According to GGA-PBE, a neutral Pd interstitial in PdAs2 (palladium diarsenide) (#205) (24-atom host supercell) has a maximum atomic displacement in the host lattice of 1.006 Å.
According to revPBE, the TaTiC2 (110) surface (#123) (t_film = 4.4 Å) (remark: doubtful: it includes the strain energy of another functional's geometry) has a surface energy per unit area of 1.68 J/m2.
According to RPBE, the (100) surface of YFeNiSi2 (I-4m2) (5.8 Å film) (remark: doubtful) has a N(E) within ~0.2 eV of E_F of 0.851 states/eV per atom.
According to GGA-PBE, the ordered Cd0.5Zn0.5O (010) surface (#26) (t_film = 6.1 Å) has a valence band maximum below the vacuum level of 5.84 eV.
According to WC, Zr2In2CN3 (P4/mmm) has a computed energy gap of 0.00 eV.
At the GGA-PBE level, the FeCoSi4 (11-20) surface (#166) (t_film = 3.8 Å) (remark: doubtful) shows a surface energy per unit area of 1.53 J/m2.
According to r2SCAN meta-GGA, ZrSnSe4 (#164) has a computed maximum bandgap in the neighbourhood of the Fermi energy of 0.436 eV and a computed occupied-unoccupied gap of 0.436 eV.
At the r2SCAN meta-GGA level, a neutral Co vacancy (next to 8 Fe, 3 Ni and 1 Pd) in Fe6Co3PdNi2 (#65) (24-atom cell, chemical potentials of the pure elements) (remark: doubtful: it includes the strain energy of another functional's geometry) shows an energy of formation of 1.56 eV.
According to PBE+D3(BJ), a neutral S vacancy (site 4 of 4) in NbMo3S8 (#187) (36-atom cell, chemical potentials of the pure elements) has an energy of formation of 2.83 eV.
In experiments on SrNiO2 (Cmcm), the volume is 14.34 Å³/atom (diffraction). At the PET-OMat-S (machine-learned potential) level, SrNiO2 (#63) shows an atomic volume of 14.3 Å^3/atom.
At the GGA-PBE level, a Ge substitutional on As (site 2 of 2) in ordered TaAs0.75P0.25 (#5) (on 1 of 12 sublattice sites) (remark: doubtful) shows a ΔE_sub of 0.98 eV.
According to BLYP+D3(BJ), an Ag substitutional on Zn in Li4Zn4AsP3 (#215) (on 1 of 8 sublattice sites) (remark: doubtful: it includes the strain energy of another functional's geometry) has a ΔE_sub of 1.06 eV.
According to r2SCAN meta-GGA, the (110) surface of rutile HfO2 (P42/mnm) (6.9 Å film) has a ⟨d_NN⟩ of 1.987 Å, a vertical distance between the film's topmost and bottommost nuclei of 6.325 Å and a shortest interatomic distance of 1.909 Å.
At the rev-vdW-DF2 level, Bi3SbS6 (#8) shows a formation energy per atom of -0.39 eV per atom.
According to SCAN, a neutral Hf vacancy in rocksalt hafnium monocarbide (32-atom supercell, Hf-rich conditions) (remark: doubtful: it includes the strain energy of another functional's geometry) has an energy of formation of 9.41 eV.
According to AM05, Pb substituting for Al (6-fold site) in Al4SnO8 (C2/m) (8.33% Pb) has a total spin moment m_s of the cell of 0.926 Bohr magnetons and a largest local spin magnetic moment μ_spin of 0.252 Bohr magnetons.
Measurements on SrTiO3 (Pm-3m) find a bulk modulus of 174 GPa. At the rigid-ion Morse (force field) level, cubic strontium titanium oxide shows a bulk modulus of 169 GPa.
At the GGA-PBE level, a neutral C interstitial in Mn (Fm-3m) (27-atom cell) (remark: doubtful) shows a N(E) within ~0.4 eV of E_F of 1.389 states/eV per atom.
According to GGA-PBE, the (110) surface of AlN (F-43m) (7.8 Å film) has a ⟨d_NN⟩ of 1.856 Å, a vertical distance between the film's topmost and bottommost nuclei of 6.227 Å and a shortest interatomic distance of 1.800 Å.
At the MACE-MPA-0 (machine-learned potential) level, the Cs2CuNbSe4 (100) surface (#70) (t_film = 5.7 Å) shows a surface energy per unit area of 0.63 J/m2.
According to GGA-PBEsol, Hf2ZrTiO8 (P-42m) (remark: doubtful: the cell and its end members may not have kept one structure) has a mixing energy relative to HfZrO4 and HfTiO4 in the Pban structure of -8.054 meV per atom.
At the PET-MAD-S 1.6 (machine-learned potential) level, a neutral Ir vacancy in IrCu2Al3 (#65) (24-atom cell, chemical potentials of the pure elements) shows an energy of formation of 1.87 eV.
At the GGA-PBE level, PtNiSi2 (#31) shows a N(E) within ~0.2 eV of E_F of 0.282 states/eV per atom.
At the GGA-PBEsol level, the (100) surface of Ga2Ta3 (P4/mbm) (6.8 Å film) shows a ⟨d_NN⟩ of 2.595 Å, a vertical distance between the film's topmost and bottommost nuclei of 5.621 Å and a shortest interatomic distance of 2.553 Å.
At the r2SCAN meta-GGA level, a P substitutional on Se (next to 1 Sn and 2 Ti) in TiSnSe4 (#10) (on 1 of 16 sublattice sites) (remark: doubtful: it includes the strain energy of another functional's geometry) shows a ΔE_sub of 1.55 eV.
At the DFT-LDA level, the (010) surface of Ti3Cu2Al (Pmmn) (4.2 Å film) shows a work function φ of 4.19 eV.
At the MACE-MPA-0 (machine-learned potential) level, ZrTiMoN3 (#6) shows a bulk modulus of 247 GPa.
According to revTPSS, an I substitutional on Se (site 1 of 3) in NbMoSSe3 (#156) (on 1 of 12 sublattice sites) (remark: doubtful: it includes the strain energy of another functional's geometry) has a ΔE_sub of 0.88 eV.
At the rev-vdW-DF2 level, LiYGa4 (P-6m2) shows a N(E) within ~0.4 eV of E_F of 0.119 states/eV per atom.
At the GGA-PBE level, the ordered Ga0.5Al0.5As (100) surface (#31) (t_film = 10.1 Å) shows a valence band maximum below the vacuum level of 5.13 eV.
According to GGA-PBE, the rocksalt zirconium mononitride (110) surface (t_film = 4.8 Å) has a surface energy per unit area of 2.69 J/m2.
At the GGA-PBE level, HfTiNi2Sn2 (#31) shows a formation energy per atom of -0.57 eV per atom.